DFT results

orthorhombic CaMg2Au [Cmcm] was studied in linear response in PBEsol, where its electron-phonon coupling λ equals 0.23.

tetragonal LiTi2Zn2Al [P4/mmm] was studied in linear response in PBEsol, where its electron-phonon coupling λ equals 0.29.

Within linear response in PBEsol, tetragonal ZrCuSiAs [P4/nmm] is found to have an electron-phonon coupling λ of 0.17.

C49 HfSi2 [Cmcm] was studied in linear response in r2SCAN, where its electron-phonon coupling λ equals 0.25.

tetragonal Hf4PdAl [I422] was studied in linear response in PBEsol, where its electron-phonon coupling λ equals 0.88.

When YOs2 (hexagonal Laves C14, MgZn2-type, P63/mmc) is measured, the electron–phonon coupling constant is 0.63 (by McMillan's formula, heat capacity with McMillan inversion). YOs2 [Fd-3m] was studied in linear response in PBEsol, where its electron-phonon coupling λ equals 1.13.

Experimentally, HfRe2 (P63/mmc) has an electron–phonon coupling constant of 0.67 (by McMillan's formula, quoted from the same group's earlier work). Within linear response in PBEsol, cubic HfRe2 [Fd-3m] is found to have an electron-phonon coupling λ of 1.25.

orthorhombic RhTe2 [Pnnm] was studied in linear response in PBEsol, where its electron-phonon coupling λ equals 0.68.

Within linear response in PBEsol, hexagonal Zr6TcPb2 [P-62m] is found to have an electron-phonon coupling λ of 0.76.

rhombohedral ErNb4C5 [R-3m] was studied in linear response in r2SCAN, where its electron-phonon coupling λ equals 1.03.

tetragonal Cu2TlIn6Bi [P4mm] was studied in linear response in r2SCAN, where its electron-phonon coupling λ equals 0.81.

ThAgTl [P63mc] was studied in linear response in PBEsol, where its electron-phonon coupling λ equals 0.33.

Within linear response in PBEsol, trigonal Nb3ReRu2 [P-3m1] is found to have an electron-phonon coupling λ of 3.17.

Within linear response in r2SCAN, tetragonal BaPdSn3 [I4mm] is found to have an electron-phonon coupling λ of 0.36.

Within linear response in PBEsol, SrSn2 [R-3m] is found to have an electron-phonon coupling λ of 0.13.

trigonal TaVOs [P3m1] was studied in linear response in PBEsol, where its electron-phonon coupling λ equals 0.25.

Within linear response in PBEsol, LaY [R-3m] is found to have an electron-phonon coupling λ of 1.02.

hexagonal SrCuSi [P-6m2] was studied in linear response in PBEsol, where its electron-phonon coupling λ equals 0.39.

Re2Al3Ge [P4mm] was studied in linear response in PBEsol, where its electron-phonon coupling λ equals 0.92.

cubic PdBiSb [P213] was studied in linear response in PBEsol, where its electron-phonon coupling λ equals 0.39.

orthorhombic Ba2PdHg [Amm2] was studied in linear response in PBEsol, where its electron-phonon coupling λ equals 0.47.

hexagonal ScBe5 [P6/mmm] was studied in linear response in PBEsol, where its electron-phonon coupling λ equals 0.32.

Within linear response in PBEsol, rhombohedral La2PI [R-3m] is found to have an electron-phonon coupling λ of 0.26.

Within linear response in PBEsol, orthorhombic SrPtTl2 [Cmcm] is found to have an electron-phonon coupling λ of 0.51.

hexagonal KYPd2P2 [P63/mmc] was studied in linear response in PBEsol, where its electron-phonon coupling λ equals 0.71.

Within linear response in PBEsol, tetragonal BaIr2As2 [I4/mmm] is found to have an electron-phonon coupling λ of 0.64.

Within linear response in r2SCAN, A15 Mo3Sn [Pm-3n] is found to have an electron-phonon coupling λ of 0.48.

Within linear response in PBEsol, hexagonal La2Th [P63mc] is found to have an electron-phonon coupling λ of 1.16.

trigonal NaCaCu2P2 [P-3m1] was studied in linear response in r2SCAN, where its electron-phonon coupling λ equals 0.20.

MgHfBi [P4/nmm] was studied in linear response in PBEsol, where its electron-phonon coupling λ equals 0.12.

rock-salt ScC [Fm-3m] was studied in linear response in PBEsol, where its electron-phonon coupling λ equals 0.59.

Within linear response in PBEsol, cubic Sc2TcSi [Fm-3m] is found to have an electron-phonon coupling λ of 0.37.